{"formula": "Y5SiBi2", "sg": "Pnma", "xc": "r²SCAN+rVV10", "electrons per atom (filled shells, Y 4d)": 2.1, "band centre from the Fermi level (filled shells, Y 4d) [eV]": -1.79, "electrons per atom (filled shells, Si 3p)": 3.2, "band centre from the Fermi level (filled shells, Si 3p) [eV]": -2.13, "electrons per atom (filled shells, Bi 6s)": 1.6, "band centre from the Fermi level (filled shells, Bi 6s) [eV]": -11.40}
{"formula": "GaHfRh₂", "sg": "P4/mmm", "xc": "DFT-r2SCAN", "interband ε2 (3 eV)": 14, "interband ε2 (5 eV)": 16}
{"formula": "FrBaSbS4", "sg": "P21/m", "xc": "r²SCAN+rVV10", "hole mass (along b) [m_e]": 0.34, "hole mass (along c) [m_e]": 10}
{"formula": "CuLuAs₂", "sg": "P4/nmm", "xc": "DFT-r2SCAN", "remark": "metallic, and in good metals electrons carry most of the heat", "electronic thermal conductivity by Wiedemann Franz at 300 K [W/(m K)]": 32, "bulk over shear modulus": 2.05, "longitudinal sound speed [km/s]": 4.26, "transverse sound speed [km/s]": 2.32, "mean sound speed [km/s]": 2.59, "Debye temperature [K]": 295, "minimum lattice thermal conductivity [W/(m K)]": 0.72, "lab value": "Debye temperature = 215 K (polycrystal, calorimetric, heat-pulse calorimetry)"}
{"formula": "SnCa₂Se₄", "sg": "Pbam", "xc": "r²SCAN+rVV10", "mean Bader charge (Ca) [e]": 1.50, "mean Bader charge (Sn) [e]": 1.40, "mean Bader charge (Se) [e]": -1.10}
{"formula": "CrV₃Ti₂", "sg": "R3̄m", "xc": "DFT-r2SCAN", "interband ε2 (3 eV)": 18, "interband ε2 (5 eV)": 8.6}
{"formula": "YbSeO4", "sg": "Cmcm", "xc": "DFT-r2SCAN", "colour CIELAB (L*)": 33, "colour CIELAB (a*)": -1, "colour CIELAB (b*)": -13, "colour CIELAB (C*)": 13}
{"formula": "TiFeMgO₄", "sg": "P4₁22", "xc": "DFT-HSE06", "theoretical least direct gap [eV]": 2.51}
{"formula": "Nb₂Bi₄O₁₁", "sg": "P1̄", "xc": "DFT-r2SCAN", "mean Bader basin volume (Bi) [Å³]": 18.9, "mean Bader basin volume (Nb) [Å³]": 9.2, "mean Bader basin volume (O) [Å³]": 14.0}
{"formula": "Sn₂Sb₂Te₄S", "sg": "P3̄m1", "xc": "r²SCAN+rVV10", "elastic constant (C11) [GPa]": 81.2, "elastic constant (C12) [GPa]": 21.6, "elastic constant (C13) [GPa]": 22.9, "elastic constant (C33) [GPa]": 42.4, "elastic constant (C44) [GPa]": 27.2, "elastic constant (C14) [GPa]": -12.7}
{"formula": "C16H10CdN6S2", "sg": "P-1", "xc": "r²SCAN+rVV10", "hole density of states mass [m_e]": 13, "effective density of valence states at 300 K [per cm³]": 1.2e+21, "distance to the next valence band [eV]": 0.01}
{"formula": "ZnPt₃Ni", "sg": "C2/m", "xc": "DFT-r2SCAN", "states at the Fermi level [per eV per atom]": 0.69}
{"formula": "W₃Ta", "sg": "Cm", "xc": "DFT-r2SCAN", "elastic constant (C11) [GPa]": 454, "elastic constant (C12) [GPa]": 223, "elastic constant (C13) [GPa]": 188, "elastic constant (C22) [GPa]": 460, "elastic constant (C23) [GPa]": 191, "elastic constant (C33) [GPa]": 491}
{"formula": "LaYAgZn", "sg": "P4mm", "xc": "DFT-r2SCAN", "wavelength (dip in reflectance) [nm]": 490, "reflectance (dip in reflectance) [%]": 48}
{"formula": "Al₃PdZr₂", "sg": "P6₃/mmc", "xc": "DFT-r2SCAN", "mean Bader charge (Zr) [e]": 1.12, "mean Bader charge (Pd) [e]": -2.75, "mean Bader charge (Al) [e]": 0.17}
{"formula": "Zn₃Ir₂Mg", "sg": "Cmmm", "case": "193Ir Mössbauer spectrum", "xc": "DFT-r2SCAN", "isomer shift against Ir metal (Ir) [mm/s]": -0.84}
{"formula": "PuNaF₅", "sg": "P1̄", "xc": "DFT-r2SCAN", "net moment [μB per atom]": 0.57}
{"formula": "Ti2InB2", "sg": "Cmmm", "xc": "DFT-r2SCAN", "mean Bader charge (Ti) [e]": 1.35, "mean Bader charge (In) [e]": -0.55, "mean Bader charge (B) [e]": -1.08}
{"formula": "Sr8Ca", "sg": "I4/mmm", "xc": "DFT-r2SCAN", "nearest neighbours (Sr–Sr) [Å]": 4.22, "nearest neighbours (Sr–Ca) [Å]": 4.23}
{"formula": "CeFe2GeO6", "sg": "C2/m", "xc": "r²SCAN+U", "mean Bader charge (Ce) [e]": 2.39, "mean Bader charge (Fe) [e]": 1.42, "mean Bader charge (Ge) [e]": 2.54, "mean Bader charge (O) [e]": -1.29}
{"formula": "PaY₂Li₂S₆", "sg": "C2/m", "xc": "DFT-r2SCAN", "energy of formation [eV per atom]": -2.03}
{"formula": "BaSrSb3", "sg": "Pnna", "xc": "r²SCAN+rVV10", "plasma frequency [eV]": 2.62, "rms Fermi velocity [×10⁵ m/s]": 5.54, "resistivity times mean free path [×10⁻¹⁶ Ω m²]": 40.7, "lowest plasma frequency [eV]": 1.59, "highest plasma frequency [eV]": 3.02, "resistivity times mean free path along best axis [×10⁻¹⁶ Ω m²]": 30.8}
{"formula": "GaInMgSe₄", "sg": "I4̄", "xc": "DFT-r2SCAN", "r2SCAN gap without the coupling [eV]": 2.10}
{"formula": "SnPt₂Y", "sg": "P6₃/mmc", "xc": "DFT-r2SCAN", "interband ε2 (0.5 eV)": 38, "interband ε2 (0.75 eV)": 20, "interband ε2 (1 eV)": 39, "interband ε2 (1.25 eV)": 27, "interband ε2 (1.5 eV)": 15, "interband ε2 (2 eV)": 11}
{"formula": "Ni₂NbZrGe₄", "sg": "P4mm", "xc": "DFT-r2SCAN", "energy of formation [eV per atom]": -0.48}
{"formula": "CuPaP₂", "sg": "I4/mmm", "xc": "DFT-r2SCAN", "plasma frequency [eV]": 2.90, "rms Fermi velocity [×10⁵ m/s]": 2.89, "resistivity times mean free path [×10⁻¹⁶ Ω m²]": 18.4, "lowest plasma frequency [eV]": 1.30, "highest plasma frequency [eV]": 3.43, "resistivity times mean free path along best axis [×10⁻¹⁶ Ω m²]": 13.5}
{"formula": "C₁₈H₂₀N₂O₁₄S₂", "sg": "P1̄", "xc": "r²SCAN+rVV10", "electron density of states mass [m_e]": 21, "effective density of conduction states at 300 K [per cm³]": 2.5e+21, "distance to the next conduction band [eV]": 1.43, "hole mass [m_e]": 12, "hole density of states mass [m_e]": 12, "effective density of valence states at 300 K [per cm³]": 1.1e+21}
{"formula": "CoBiS", "sg": "P2₁3", "xc": "DFT-r2SCAN", "mean Bader charge (Bi) [e]": 0.57, "mean Bader charge (Co) [e]": 0.26, "mean Bader charge (S) [e]": -0.83}
{"formula": "CoRu3As8", "sg": "P2/m", "xc": "DFT-r2SCAN", "nearest neighbours (Co–As) [Å]": 2.36, "nearest neighbours (Ru–As) [Å]": 2.45}
{"formula": "Be₂BiCsCl₈", "sg": "R3̄", "xc": "r²SCAN+rVV10", "electron density of states mass [m_e]": 6.7, "effective density of conduction states at 300 K [per cm³]": 4.3e+20, "distance to the next conduction band [eV]": 0.00, "hole mass [m_e]": 7.3, "hole density of states mass [m_e]": 17, "effective density of valence states at 300 K [per cm³]": 1.8e+21}
{"formula": "TlBiSe₂O₈", "sg": "R3̄", "xc": "DFT-HSE06", "theoretical band gap [eV]": 4.60}
{"formula": "Ti10GaSb6", "sg": "P-31m", "xc": "DFT-r2SCAN", "states at the Fermi level per eV per atom of its element (Ti 3d)": 0.98, "states at the Fermi level per eV per atom of its element (Ga 4s)": 0.007, "states at the Fermi level per eV per atom of its element (Ga 4p)": 0.086, "states at the Fermi level per eV per atom of its element (Sb 5s)": 0.007, "states at the Fermi level per eV per atom of its element (Sb 5p)": 0.072}